Computed values

| Formula | Space group | System | lab value | Method | Remark | Result |
|---|---|---|---|---|---|---|
| Cd1 F3 Rb1 | Pm3̄m | - | - | LAK | - | electron band mass 0.44 mₑ |
| Ba1 O6 Pb1 Sn2 | Pmm2 | at 4 GPa | - | GGA-PBE | - | volume 14 A^3/atom |
| Cl1 Na1 | - | uniaxial strain ∥ [111]: +3%, transverse dimensions constant | unstrained Cl1 Na1 (Fm-3m): band gap = 9.0 eV (approximate value) | GW (G0W0 from PBE) | - | theoretical min. direct gap 7.953 eV |
| InAs | P63mc | on the lattice of InSb | - | GGA-PBEsol | - | average nearest-neighbor distance 2.814 Å; mean bond length between the As site and its 4 nearest neighbours 2.820 Å |
| SnReSe4 | P2/m | at 1.5 GPa | - | LDA (VWN) | - | D(E) averaged from about 0.2 eV below to about 0.2 eV above EF 0.631 states/eV per atom; max. atomic spin moment ms 0.000 μ_B |
| δ′-NbN | P63/mmc | +0.5% biaxial strain in the (0001) plane | - | r²SCAN | - | D(E) averaged from about 0.2 eV below to about 0.2 eV above EF 0.179 states/eV per atom; Fermi velocity averaged over the Fermi surface 4.616 10⁵ m/s; strain-induced change in total energy 1.174 meV/atom; mean in-plane stress (negative in compression) 3.703 GPa |
| C1 Hf1 N1 Ti1 | R3m | +2.4% [11̄00] uniaxial strain | - | GGA-PBE | - | avg. transverse strain εT -0.474 % |
| CrFeCoZn | F-43m | - | - | DFT-LDA | doubtful | theoretical band gap Eg 0.0 eV |
| ordered Sc₀.₅Al₀.₅N | C2/m | shear strain of +3% between the [010] and [100] directions | - | GGA-PBEsol | - | average nearest-neighbor distance 2.073 Å; minimum first-shell distance around Al 2.024 Å; longest Al–X distance (X = first-shell neighbor) 2.184 Å |
| NaCl-type SrSe | - | - | smallest direct gap = 4.47 eV (single crystal, optical spectra) | GW (G0W0 from PBE) | - | theoretical min. direct gap 4.220 eV |
| In4PAsSb2 | R3m | +2% biaxial strain in the (0001) plane, other dimensions held | - | GGA-PBEsol | - | strain-induced change in total energy 8.501 meV/atom; mean in-plane stress (negative in compression) 2.133 GPa |
| cubic BaTiO₃ | Pm3̄m | +3% [001] uniaxial strain | - | WC | doubtful | hole effective mass mh* harmonically averaged over directions 1.174 mₑ |
| Br2 Mn1 O2 Ti1 | Pmm2 | - | - | DFT-LDA | - | max. atomic spin moment ms 3.893 μ_B |
| Mo1 Ni1 | Pm3̄m | - | - | GGA-PBE | - | theoretical band gap Eg 0.0 eV |
| As1 Ga3 N1 P1 | P3m1 | - | - | MACE-MPA-0 (machine-learned potential) | - | formation energy -0.2 eV atom⁻¹ |
| Hf1 N2 W1 | P6̄m2 | - | - | SevenNet-l3i5 (machine-learned potential) | doubtful: it relaxed to a cell whose proportions differ from the given one's by over 8% | shear modulus (VRH average) 80.13 GPa; Hill-averaged Young's modulus 223.8 GPa; elastic stiffness c11 416.4 GPa; elastic stiffness c12 285.0 GPa; elastic stiffness c13 353.4 GPa; elastic stiffness c33 530.1 GPa |
| Au2 B1 C2 Ga1 | P6̄m2 | - | - | SevenNet-0 (machine-learned potential) | - | formation energy 1.1 eV atom⁻¹ |
| Al1 La2 Ru1 Se6 | P4/mmm | - | - | DFT-LDA | - | volume 22 A^3/atom |
| Ge1 Se1 Sn3 Te3 | R3m | biaxial ε∥ = -3%, (0001) plane | - | r²SCAN | - | theoretical min. direct gap 0.318 eV |
| Co2 Ni3 Si10 | R3̄m | uniaxial strain ∥ [0001]: +1.5%, transverse dimensions constant | - | DFT-LDA | - | theoretical band gap Eg 0.0 eV |
| Hf1 Si8 Ta1 Ti2 | Pm | at 6 GPa | - | r²SCAN | - | D(E) averaged from about 0.4 eV below to about 0.4 eV above EF 0.321 states/eV per atom |
| 3R-InSe | - | biaxial ε∥ = +1%, (0001) plane | - | r2SCAN+rVV10 | - | strain-induced change in total energy 1.537 meV/atom; mean in-plane stress (negative in compression) 0.822 GPa |
| cubic perovskite LaAlO₃ | - | -1.5% [110] uniaxial strain | - | PET-OMAD-S (machine-learned potential) | - | strain-induced change in total energy 2.699 meV/atom; uniaxial tensile stress (negative in compression) -5.447 GPa |
| Ge2 S2 Sc2 Te3 | Cm | at 3 GPa | - | r²SCAN | - | electron band mass 0.52 mₑ |
| HfZr3Se8 | P-4m2 | - | - | vdW-DF-cx | doubtful: it includes the strain energy of another functional's geometry | formation energy -1.1 eV atom⁻¹ |
| Au1 Br2 K1 | P3̄m1 | - | - | LAK | - | theoretical min. direct gap 1.573 eV |
| CaFeSi2O6 | C2/c | spins ferromagnetic | - | HSE | - | theoretical band gap Eg 3.4 eV |
| Cr2 O5 Se1 | C2/m | - | - | PBE+U | - | total magnetic moment per atom 0.0 μB per atom |
| B4 Co1 Fe1 Pt2 | Pm | biaxial ε∥ = -0.8%, (100) plane | - | DFT-LDA | - | longest B–X distance (X = first-shell neighbor) 2.241 Å; out-of-plane strain ε⊥ for the (100) orientation 0.696 % |
| ordered Ge₀.₃₁₂₅Si₀.₆₈₇₅ | Pm | +2% biaxial (010) strain at constant perpendicular cell length | - | r2SCAN0 | - | theoretical band gap Eg 1.5 eV |
| Pt1 S4 Zr1 | P2/m | shear strain of +6.75% between the [010] and [001] directions | - | LDA (VWN) | - | theoretical band gap Eg 0.2 eV |
| As2 Mg1 O6 | P4₂/mnm | - | - | MACE-MPA-0 (machine-learned potential) | - | lowest optical phonon frequency at Γ (imaginary shown as negative) 113.0 cm⁻¹ |